Computed values

crystal, space group, theory, remark, result, experiment
Ag2BeCl4, "I-42m, no. 121", GGA-PBEsol, -, G_VRH 3.61 GPa; Young's modulus (Voigt–Reuss–Hill average) 10.23 GPa; elastic tensor component C11 22.45 GPa; elastic tensor component C12 17.16 GPa; elastic tensor component C13 22.00 GPa; elastic tensor component C33 30.11 GPa, -
Ga3Ge2Mg3Pt, "P-62m, no. 189", PET-OMat-S (machine-learned potential), -, G_VRH 21.92 GPa; Young's modulus (Voigt–Reuss–Hill average) 59.14 GPa; elastic tensor component C11 91.94 GPa; elastic tensor component C12 51.82 GPa; elastic tensor component C13 47.42 GPa; elastic tensor component C33 112.1 GPa, -
Sn14SiC, I-42m, PET-OMat-S (machine-learned potential), -, G_VRH 22.24 GPa; Young's modulus (Voigt–Reuss–Hill average) 56.32 GPa; frequency of the highest optical mode at Γ in the computed cell 410.1 cm-1; Sn7Si–Sn7C mixing energy (P-4m2 endmembers as reference) -15.77 meV atom⁻¹; Poisson's ratio (Hill) 0.266; Vickers hardness (empirical model) 3.359 GPa, -
In4AlP4Sb, I-4m2, GGA-PBEsol, -, G_VRH 30.13 GPa; Young's modulus (Voigt–Reuss–Hill average) 78.16 GPa; elastic tensor component C11 113.7 GPa; elastic tensor component C12 30.40 GPa; elastic tensor component C13 50.40 GPa, -
CaTiPbO5, P-1, MACE-MPA-0+D3(BJ) (machine-learned potential), -, G_VRH 55.21 GPa; Young's modulus (Voigt–Reuss–Hill average) 146.2 GPa; frequency of the highest optical mode at Γ in the computed cell 692.6 cm-1; Poisson's ratio (Hill) 0.325; polycrystalline longitudinal sound velocity 5.928 km/s; S-wave velocity of the polycrystalline material 3.021 km/s, -
N4NbTa2V, "P-6m2, no. 187", SevenNet-0 (machine-learned potential), -, G_VRH 119.2 GPa; Young's modulus (Voigt–Reuss–Hill average) 319.3 GPa; elastic tensor component C11 507.2 GPa; elastic tensor component C12 254.8 GPa; elastic tensor component C13 187.1 GPa; elastic tensor component C33 733.9 GPa, -
Ba3SrPt4Te4, C2/m, PET-MAD-S 1.6+D3(BJ) (machine-learned potential), -, G_VRH 29.27 GPa; Young's modulus (Voigt–Reuss–Hill average) 76.29 GPa; frequency of the highest optical mode at Γ in the computed cell 183.6 cm-1; BaPtTe–SrPtTe mixing energy (P63/mmc endmembers as reference) 4.963 meV atom⁻¹; Poisson's ratio (Hill) 0.303; polycrystalline longitudinal sound velocity 3.425 km/s, -
Cl2KTl, "Fm-3m, no. 225", PET-OMat-S (machine-learned potential), -, G_VRH 8.07 GPa; Young's modulus (Voigt–Reuss–Hill average) 21.42 GPa; elastic tensor component C11 44.28 GPa; elastic tensor component C12 8.92 GPa; elastic tensor component C44 4.47 GPa; Poisson's ratio (Hill) 0.328, -
NTiZr, "Pmmn, no. 59", MACE-MPA-0 (machine-learned potential), -, G_VRH 67.60 GPa; Young's modulus (Voigt–Reuss–Hill average) 175.0 GPa; Poisson's ratio (Hill) 0.294, -
GdScO3, P21/m, r²SCAN, -, G_VRH 51.75 GPa; Young's modulus (Voigt–Reuss–Hill average) 129.5 GPa; largest atomic spin magnetic moment 6.916 μB; Poisson's ratio (Hill) 0.251; polycrystalline longitudinal sound velocity 5.126 km/s; S-wave velocity of the polycrystalline material 2.956 km/s, "GdScO3 (Pnma): longitudinal speed of sound 6.57 km/s (averaged as for a polycrystal, from the elastic constants), transverse speed of sound 3.554 km/s"
Cs3TaS2Se2, Fmm2, r²SCAN, -, G_VRH 5.73 GPa; Young's modulus (Voigt–Reuss–Hill average) 15.27 GPa; Poisson's ratio (Hill) 0.333; polycrystalline longitudinal sound velocity 2.332 km/s; S-wave velocity of the polycrystalline material 1.167 km/s; Debye temperature derived from elastic moduli 114.4 K, -
As2FeHfZr5, "Amm2, no. 38", PET-OMat-S (machine-learned potential), -, G_VRH 59.67 GPa; Young's modulus (Voigt–Reuss–Hill average) 153.4 GPa; frequency of the highest optical mode at Γ in the computed cell 230.0 cm-1; Zr6FeAs2–Hf6FeAs2 mixing energy (P-62m endmembers as reference) 13.81 meV atom⁻¹; Poisson's ratio (Hill) 0.285; polycrystalline longitudinal sound velocity 4.977 km/s, -
BaS3Se3Ta2, "Cm, no. 8", PET-MAD-S 1.6 (machine-learned potential), -, G_VRH 15.40 GPa; Young's modulus (Voigt–Reuss–Hill average) 40.84 GPa; frequency of the highest optical mode at Γ in the computed cell 399.3 cm-1; Poisson's ratio (Hill) 0.326; polycrystalline longitudinal sound velocity 3.311 km/s; S-wave velocity of the polycrystalline material 1.683 km/s, -
CdHg2S4Zn, "P3m1, no. 156", MACE-MPA-0 (machine-learned potential), -, G_VRH 16.77 GPa; Young's modulus (Voigt–Reuss–Hill average) 45.35 GPa; elastic tensor component C11 71.81 GPa; elastic tensor component C12 41.52 GPa; elastic tensor component C13 34.98 GPa; elastic tensor component C33 94.75 GPa, -
Bi4CdCu4Sn3, "P-43m, no. 215", MACE-MPA-0 (machine-learned potential), -, G_VRH 9.53 GPa; Young's modulus (Voigt–Reuss–Hill average) 26.97 GPa; frequency of the highest optical mode at Γ in the computed cell 107.1 cm-1; CuSnBi–CuCdBi mixing energy (F-43m endmembers as reference) -1.485 meV atom⁻¹; Poisson's ratio (Hill) 0.416; polycrystalline longitudinal sound velocity 2.748 km/s, -
Fe5GaIr6, "C2/m, no. 12", PET-OMat-S (machine-learned potential), not the ground state, G_VRH 160.1 GPa; Young's modulus (Voigt–Reuss–Hill average) 412.6 GPa; frequency of the highest optical mode at Γ in the computed cell 282.2 cm-1; Poisson's ratio (Hill) 0.289; polycrystalline longitudinal sound velocity 5.753 km/s; S-wave velocity of the polycrystalline material 3.134 km/s, -
Co6Ni5, "C2/m, no. 12", EAM (force field), -, G_VRH 72.57 GPa; Young's modulus (Voigt–Reuss–Hill average) 191.8 GPa; frequency of the highest optical mode at Γ in the computed cell 301.2 cm-1; Poisson's ratio (Hill) 0.322; polycrystalline longitudinal sound velocity 5.584 km/s; S-wave velocity of the polycrystalline material 2.864 km/s, -
zinc-blende ZnS, "F-43m, no. 216", r²SCAN, -, G_VRH 36.69 GPa; Young's modulus (Voigt–Reuss–Hill average) 95.45 GPa; elastic tensor component C11 109.4 GPa; elastic tensor component C12 65.07 GPa; elastic tensor component C44 51.44 GPa; Poisson's ratio (Hill) 0.301, "shear modulus 31.5 GPa (sphalerite, 298 K, isotropic average), Young's modulus 87.6 GPa, C11 107.9 GPa (cubic, single crystal, 298 K), C12 62.7 GPa (zinc blende), C44 46.13 GPa (β, single crystal), Poisson's ratio 0.31 (sphalerite, isotropic polycrystal average)"
Fe4MgRh5, "P4/mmm, no. 123", MACE-MPA-0 (machine-learned potential), -, G_VRH 65.56 GPa; Young's modulus (Voigt–Reuss–Hill average) 174.8 GPa; elastic tensor component C11 231.1 GPa; elastic tensor component C12 146.3 GPa; elastic tensor component C13 152.7 GPa; elastic tensor component C33 204.1 GPa, -
Cd5Hg2MgTe8, "Pm, no. 6", PET-OMat-S (machine-learned potential), -, G_VRH 12.79 GPa; Young's modulus (Voigt–Reuss–Hill average) 34.07 GPa; frequency of the highest optical mode at Γ in the computed cell 240.0 cm-1; HgCd3Te4–HgMg3Te4 mixing energy (R3m endmembers as reference) 0.128 meV atom⁻¹; Poisson's ratio (Hill) 0.332; polycrystalline longitudinal sound velocity 2.972 km/s, -
AlMo5PtTi, "Pmm2, no. 25", EAM (force field), -, G_VRH 89.54 GPa; Young's modulus (Voigt–Reuss–Hill average) 234.9 GPa; Poisson's ratio (Hill) 0.312; polycrystalline longitudinal sound velocity 5.873 km/s; S-wave velocity of the polycrystalline material 3.072 km/s; Debye temperature derived from elastic moduli 402.7 K, -
BaGaIrSr, "Cm, no. 8", PET-OMat-S (machine-learned potential), -, G_VRH 12.68 GPa; Young's modulus (Voigt–Reuss–Hill average) 33.68 GPa; Poisson's ratio (Hill) 0.328; polycrystalline longitudinal sound velocity 2.914 km/s; S-wave velocity of the polycrystalline material 1.474 km/s; Debye temperature derived from elastic moduli 150.9 K, -
CuGe2SrZn, "P4/nmm, no. 129", MACE-MPA-0 (machine-learned potential), -, G_VRH 22.80 GPa; Young's modulus (Voigt–Reuss–Hill average) 60.60 GPa; elastic tensor component C11 97.88 GPa; elastic tensor component C12 27.16 GPa; elastic tensor component C13 45.54 GPa; elastic tensor component C33 102.1 GPa, -
O6Ra2TaTl, "Fm-3m, no. 225", PET-MAD-S 1.6 (machine-learned potential), -, G_VRH 69.47 GPa; Young's modulus (Voigt–Reuss–Hill average) 174.5 GPa; elastic tensor component C11 230.8 GPa; elastic tensor component C12 63.45 GPa; elastic tensor component C44 61.33 GPa; Poisson's ratio (Hill) 0.256, -